* rhombohedral BaTiO3, +1.6% biaxial strain in the (0001) plane: PBEsol+U (remark: doubtful) E(ε) − E(0) 6.837 meV/atom, avg. in-plane stress (+ = tension) 5.713 GPa
* Ga2TeS4 (C2/m, #12): RS-DDH+SOC calculated VBM–CBM gap 2.42 eV
* vanadium cobalt germanide (VCoGe) (P6_3/mmc, #194), -2.4% biaxial strain in the (0001) plane: LDA frequency of the lowest Γ-point optical mode (negative values denote imaginary frequencies) -92.22 cm⁻¹
* RbInS2 (I-4m2): GGA-PBEsol frequency of the lowest Γ-point optical mode (negative values denote imaginary frequencies) 65.40 cm⁻¹, one-third of the trace of the high-frequency dielectric tensor 4.979, lattice thermal conductivity at 300 K, averaged over x, y and z 2.244 W/m·K, κL perpendicular to c at 300 K 2.734 W/m·K, c-axis κ_lat at 300 K 1.265 W/m·K, lattice thermal conductivity (κxx + κyy + κzz)/3 at 300 K with one isotope per element 2.258 W/m·K
* LuSiS (P4/nmm, #129): r²SCAN density of states within about 0.4 eV of the Fermi energy 0.233 states/eV per atom, highest Gamma-point phonon wavenumber of the calculated cell 336.2 cm⁻¹
* beta-ZrSi (Cmcm), +1% biaxial strain in the (010) plane: r²SCAN (remark: without LO-TO splitting) highest-frequency Γ mode without LO–TO splitting 383 cm⁻¹
* Nb6AlBi (Pm-3): GGA-PBEsol mean atomic volume 17.9 Å3/atom
* Au-In-Sn compound AuInSn (P4_2/mmc, #131): PET-MAD-S 1.6 (machine-learned potential) modulus of rigidity (Hill average) 10.55 GPa, E_VRH 30.00 GPa, second-order elastic constant C11 74.93 GPa, second-order elastic constant C12 62.58 GPa, second-order elastic constant C13 53.32 GPa, second-order elastic constant C33 86.09 GPa
* ε-InSe, at 2 GPa: rev-vdW-DF2 calculated direct band gap 0.239 eV [experimental value: InSe (P-6m2) at ambient pressure: band gap = 1.31 eV (4 K, near-band-edge photoluminescence peak)]
* yttrium lutetium zirconium phosphide (YLu3Zr2P6) (Amm2, #38): rev-vdW-DF2 (remark: doubtful: it includes the strain energy of another functional's geometry) formation energy referenced to the I4/mmm phases of Y2ZrP3 and Lu2ZrP3 3.382 meV/atom
* MgHg3SeTe3 (Amm2): r²SCAN Debye temperature from elastic wave velocities 144.8 K
* Ca2TeCl2 (P-3m1, #164): WC (remark: without LO-TO splitting) highest-frequency Γ mode without LO–TO splitting 225 cm⁻¹